Computed values

* ordered Si₀.₅Ge₀.₅ [P6₃/mmc, hexagonal]: Tersoff (force field) volume 21.3 Å³ per atom
* sinoite (disilicon dinitride oxide), +2% uniaxial strain along [001], other dimensions held: GGA-PBEsol static permittivity 6.3 [measured: Si2N2O (Cmc21): static permittivity 6.1 (ceramic, sintered with lithium oxide additive)]
* ordered ZnSe₀.₅Te₀.₅ [R3m, rhombohedral]: GGA-PBEsol energy relative to the P-4m2 structure 4.47 meV/atom
* Zr3Si3N8 [R3], -0.5% uniaxial strain along [0001]: GGA-PBE volume 12.0 Å³ per atom
* CdHg5Te6 [C2]: HSE06@PBE calculated band gap 0.88 eV
* ordered Ge₀.₂₅Si₀.₇₅O₂ [C2/m, monoclinic], +2% biaxial strain in the (100) plane, other dimensions held: rigid-ion Morse (force field) energy relative to the unstrained cell 15.46 meV/atom, mean in-plane stress, positive in tension 13.76 GPa
* Ni₂Cu₃ [C2/m, monoclinic], +2% biaxial strain in the (001) plane: SCAN (remark: doubtful) density of states within about 0.2 eV of the Fermi level 0.743 states/eV per atom
* Fe₂PCl [P4mm, tetragonal], on the lattice of Mn2PCl: r2SCAN meta-GGA net moment 0.00 μB per atom
* AlSb [F-43m], +3% uniaxial strain along [001]: GGA-PBE mean electronic relative permittivity 11.91 [measured: unstrained AlSb (cubic, F-43m): electronic permittivity 10]
* BaPbHf₂O₆ [P4/mmm, tetragonal], -0.8% biaxial strain in the (001) plane: SevenNet-0 (machine-learned potential) volume 14.4 Å³ per atom
* Ba₂ZrSnO₆ [P4/mmm, tetragonal]: MACE-MPA-0 (machine-learned potential) shear modulus (Hill average) 82.25 GPa, Young's modulus (Hill average) 206.5 GPa, Poisson's ratio (Hill average) 0.255, longitudinal speed of sound in a polycrystal 6.251 km/s, transverse speed of sound in a polycrystal 3.583 km/s, elastic Debye temperature 480.0 K
* Mn₄HgPb [P6̄m2, hexagonal], +1.2% biaxial strain in the (10-10) plane: GGA-PBEsol lattice constant c 5.525 Å, density 10.50 g/cm³, mean distance to the nearest neighbour 2.630 Å, shortest distance from Hg to its first shell of neighbours 2.624 Å, longest distance from Hg to its first shell of neighbours 2.953 Å, strain normal to the (10-10) plane -0.867 %
* gallium mononitride, freestanding sheet: HSE06@PBE calculated band gap 3.41 eV
* SnPt4Se10, sheet, +2% biaxial strain in its plane: PET-OMAD-S (machine-learned potential) energy relative to the unstrained cell 7.181 meV/atom, mean in-plane stress, positive in tension 1.403 N/m
* Li₂SrNb₂O₇ [I4/mmm, tetragonal]: GGA-PBE lattice constant a 3.979 Å, lattice constant c 18.35 Å, density 4.564 g/cm³, mean distance to the nearest neighbour 2.046 Å [measured: a = 3.958, c = 18.011 Å (diffraction)]
* InGaAlAs₃ [P6₃mc, hexagonal]: LAK (remark: doubtful: it includes the strain energy of another functional's geometry) energy of formation -0.45 eV per atom
* WGeSi [I4mm, tetragonal], +2% biaxial strain in the (001) plane: GGA-PBEsol density of states within about 0.2 eV of the Fermi level 0.158 states/eV per atom, mean Fermi velocity 4.651 10⁵ m/s
* tantalum monophosphide [I4₁md, tetragonal], on the lattice of TaAs: GGA-PBE elastic constant C44 92.73 GPa, Poisson's ratio (Hill average) 0.206, longitudinal speed of sound in a polycrystal 5.001 km/s, transverse speed of sound in a polycrystal 3.044 km/s, elastic Debye temperature 384.6 K
* cinnabar-type mercury(II) telluride [P3₁21, trigonal]: DFT-LDA (remark: doubtful) volume 26.7 Å³ per atom [measured: HgTe (F-43m): volume 34.01 Å³/atom (diffraction)]
* potassium trifluorochromate(II) [C2/m, monoclinic], -2.4% biaxial strain in the (001) plane, other dimensions held: GGA-PBE mean distance to the nearest neighbour 2.136 Å, shortest distance from F to its first shell of neighbours 1.985 Å, longest distance from F to its first shell of neighbours 2.001 Å
* KScBiTaO₆ [P4mm, tetragonal]: LAK calculated band gap 2.20 eV
* B2 ScPt: SevenNet-0 (machine-learned potential) volume 18.1 Å³ per atom [measured: volume 17.45 Å³/atom (diffraction)]
* Fe₄Pt [R3̄m, rhombohedral]: GGA-PBE net moment 2.27 μB per atom
* TlGaAs₂ [P4/mmm, tetragonal]: GGA-PBEsol lowest optical phonon at the zone centre (negative if imaginary) -109.4 cm⁻¹
* GeC₃O₈ [C2, monoclinic]: GGA-PBEsol hole mass (harmonic mean over directions) 2.056 m_e, shear modulus (Hill average) 77.12 GPa, Young's modulus (Hill average) 180.5 GPa, Poisson's ratio (Hill average) 0.171, longitudinal speed of sound in a polycrystal 7.256 km/s
* ordered Ge₀.₇₅Si₀.₂₅ [C2/m, monoclinic], -3% biaxial strain in the (001) plane: Tersoff (force field) energy relative to the unstrained cell 22.75 meV/atom, mean in-plane stress, positive in tension -5.726 GPa
* ordered W₀.₅Mo₀.₅SSe [P6̄m2, hexagonal]: rev-vdW-DF2 elastic constant C33 55.70 GPa, elastic constant C44 16.58 GPa
* TiZn₂ [P6₃/mmc, hexagonal]: SevenNet-0 (machine-learned potential) volume 15.2 Å³ per atom [measured: volume 15.19 Å³/atom (diffraction)]
* W₂MoSi₆ [Fmmm, orthorhombic], +0.75% uniaxial strain along [001]: MACE-MPA-0 (machine-learned potential) volume 13.6 Å³ per atom
* Ni₉B₂Si₄ [I4̄2m, tetragonal]: GGA-PBE net moment 0.00 μB per atom
* PbSiCl₆ [C2, monoclinic]: PBE+D3(BJ) energy of formation -1.16 eV per atom
* ZnSnO₂ [P4/nmm, tetragonal]: HSE06 hybrid DFT calculated band gap 2.00 eV